{"compound": "HgCd2", "space_group": "I4/mmm", "method": "r²SCAN", "crystal density [g cm⁻³]": 10.32, "energy above the convex hull of competing phases [meV per atom]": -2, "E_coh [eV/atom]": 0.87, "total DOS at the Fermi energy [per eV per atom]": 0.28}
{"compound": "Ge2WO5", "space_group": "C2", "method": "r²SCAN", "cell volume per atom [Å3/atom]": 16}
{"compound": "Mg3Co4Ge3", "space_group": "Cm", "method": "r²SCAN", "remark": "the magnetic order is undecided", "maximum magnetic moment on an individual atom [μ_B]": 1.71, "magnetic polarization J [T]": 0.05, "absolute DOS spin polarization at EF [%]": 8, "E(lowest non-FM order) − E(FM) [meV per magnetic atom]": -6}
{"compound": "Zn3InGaN4", "space_group": "P63mc", "method": "r²SCAN", "crystal density [g cm⁻³]": 6.43, "energy above the convex hull of competing phases [meV per atom]": 85, "E_coh [eV/atom]": 3.30, "total DOS at the Fermi energy [per eV per atom]": 0.00}
{"compound": "Cs7(CN)I6", "space_group": "R3", "method": "diffusion Monte Carlo on cohesion (with LDA's fixed nodes)", "DMC cohesive energy [eV/atom]": 3.27}
{"compound": "Mn3Cu3GaGe", "space_group": "Amm2", "method": "r²SCAN", "ΔHf [eV/atom]": -0.1}
{"compound": "SrSnO", "space_group": "C2/m", "method": "r²SCAN", "ΔHf [eV/atom]": -1.9}
{"compound": "B1 LiBr", "method": "r²SCAN+rVV10", "cell volume per atom [Å3/atom]": 20, "expt.": "volume 20.81 Å³/atom (diffraction)"}
{"compound": "CrFeAl10", "space_group": "P312", "system": "double counting: fixed, bands: pbesol, kelvin: 600", "method": "PBEsol+DMFT at 600 K with a fixed double counting, paramagnetic", "Eg (DMFT, paramagnetic) [eV]": 0.0, "m*/m_band (DMFT)": 1.43, "DMFT electronic specific heat coefficient per formula unit [mJ/(mol K²)]": 17.6, "DMFT persistent local moment [μ_B]": 0.59, "instantaneous local moment (DFT+DMFT) [μ_B]": 2.19}
{"compound": "Co2ZnAl", "space_group": "Fm-3m", "system": "double counting: fixed, kelvin: 600", "method": "PBEsol+DMFT at 600 K with a fixed double counting", "magnetic-ion contribution to the states at the poorer edge of the DMFT gap (0 if there is no gap or a wide band sets it) [%]": 0.00}
{"compound": "ScInS2", "space_group": "P63/mmc", "system": "(0001) face", "method": "r²SCAN", "γ_surf [J/m2]": 0.1}
{"compound": "LaGaO2", "space_group": "R-3m", "method": "r²SCAN", "net magnetic moment μ [μB per atom]": 0.0}
{"compound": "NaTi2Se3", "space_group": "P63/mmc", "method": "r²SCAN", "K0 [GPa]": 54}
{"compound": "Gd2SnO5", "space_group": "Cm", "method": "r²SCAN+rVV10", "cell volume per atom [Å3/atom]": 13}
{"compound": "Al17O21N3", "space_group": "P1", "method": "r²SCAN", "cell volume per atom [Å3/atom]": 9}
{"compound": "Cs2Te", "space_group": "P63/mmc", "method": "r²SCAN+rVV10", "crystal density [g cm⁻³]": 3.86, "energy above the convex hull of competing phases [meV per atom]": 149, "E_coh [eV/atom]": 2.46, "expt.": "Cs2Te (Pnma): density 4.3 g/cm³ (pycnometric)"}
{"compound": "Mg2ZrO3", "space_group": "P31m", "method": "r²SCAN", "cell volume per atom [Å3/atom]": 11}
{"compound": "Be8SiC5", "space_group": "P-4m2", "method": "r²SCAN", "crystal density [g cm⁻³]": 2.63, "energy above the convex hull of competing phases [meV per atom]": 39, "E_coh [eV/atom]": 5.48}
{"compound": "AlMoO3(PO4)", "space_group": "P21/c", "method": "r²SCAN+rVV10", "crystal density [g cm⁻³]": 3.25, "E_coh [eV/atom]": 5.84}
{"compound": "La2Zr2O7 pyrochlore", "system": "(331) face", "method": "r²SCAN", "γ_surf [J/m2]": 1.2}
{"compound": "scheelite-type CaSeO4", "method": "r²SCAN", "ΔHf [eV/atom]": -1.8, "expt.": "CaSeO4 (phase not stated): formation enthalpy -1.9211 eV/atom (powder, 298 K, solution calorimetry)"}
{"compound": "Fe2GaGe", "space_group": "I4/mmm", "method": "r²SCAN", "net magnetic moment μ [μB per atom]": 0.0}
{"compound": "VRhGe", "space_group": "Pnma", "system": "(201) surface", "method": "r²SCAN", "work function Φ [eV]": 4.3}
{"compound": "CoIr2S5", "space_group": "C2/c", "method": "HSE06+D3", "calculated band gap [eV]": 0.8}